Simulation summary

orthorhombic WCoNi6 (space group Fmmm) by PBEsol => atomic volume 11 Å^3/atom
monoclinic Cu2ZnGeS2Te2 (space group C2), +2.4% equibiaxial strain in (001) by HSE06 => atomic volume 23 Å^3/atom
orthorhombic Cd2BiPO6 (space group Cmc21) by PBEsol => atomic volume 13 Å^3/atom
monoclinic Zr2CoPtSi2 (space group C2/m) by r2SCAN => atomic volume 16 Å^3/atom
cubic Ba2BiTaO6 (space group Fm-3m) by PBEsol => atomic volume 16 Å^3/atom
monoclinic MoWCoNi2Si4 (space group C2) by HSE06 => atomic volume 14 Å^3/atom
orthorhombic Ag2PdO2 (space group Immm) by r2SCAN+rVV10 => atomic volume 13 Å^3/atom; vs experiment: volume 13.56 Å³/atom (diffraction)
tetragonal AgCuBi (space group I4/mmm), under uniaxial strain of +1.2% in the [100] direction by PBEsol => atomic volume 20 Å^3/atom